Computed values

Q: What does rev-vdW-DF2 give for rhombohedral graphite (C) (R-3m) (-2.4% biaxial strain in the (0001) plane)?
A: The atomic volume is 8.3 A^3/atom.
Experimentally, unstrained C (R-3m) has a volume of 8.74 Å³/atom (diffraction).

Q: What does N12 give for orthorhombic Ag3GeZr2 (Pmm2)?
A: The atomic volume is 18.1 A^3/atom.

Task: estimate the optB88-vdW result for trigonal GeMoSi (P3212) (at 3 GPa).
Answer: atomic volume 14.5 A^3/atom

Q: What does r²SCAN give for Ba2SrCu6Ga3 (C2/m)?
A: The atomic volume is 21.9 A^3/atom.

Task: estimate the SevenNet-l3i5 (machine-learned potential) result for rhombohedral La2SbTe (R-3m).
Answer: atomic volume 35.1 A^3/atom

Task: estimate the HSE result for rhombohedral Co3NbSi4 (R3).
Answer: atomic volume 12.1 A^3/atom

Task: estimate the r²SCAN result for trigonal Al3Cu2Ta3 (P3m1).
Answer: atomic volume 16.4 A^3/atom

Task: estimate the GGA-PBEsol result for Hg2SiSeS3 (P1).
Answer: atomic volume 23.3 A^3/atom

Task: estimate the SevenNet-l3i5 (machine-learned potential) result for monoclinic HfNi (P21/m) (remark: doubtful).
Answer: atomic volume 16.2 A^3/atom

Task: estimate the r²SCAN result for orthorhombic AlH2Na (Cmcm).
Answer: atomic volume 15.4 A^3/atom

Q: What does GGA-PBEsol give for HfSiO4 (I41/amd)?
A: The atomic volume is 10.7 A^3/atom.
Experiment gives HfSiO4 (I41/amd) a volume of 10.73 Å³/atom (diffraction).

Q: What does optB88-vdW give for rhombohedral GeIn2Te4 (R3m)?
A: The atomic volume is 31.0 A^3/atom.

Task: estimate the BEEF-vdW result for monoclinic KHS (potassium hydrosulfide) (P21/m) (+2.4% biaxial strain in the (001) plane).
Answer: atomic volume 25.8 A^3/atom

Q: What does PET-OMat-S (machine-learned potential) give for cubic BaLaMg4 (F-43m)?
A: The atomic volume is 30.9 A^3/atom.

Task: estimate the GGA-PBEsol result for tetragonal CaCu2GeTe4 (I-42m) (-2.4% biaxial strain in the (100) plane).
Answer: atomic volume 29.1 A^3/atom

Q: What does r2SCAN+D3(BJ)-ATM give for InGaS3 (Cmc21)?
A: The atomic volume is 22.4 A^3/atom.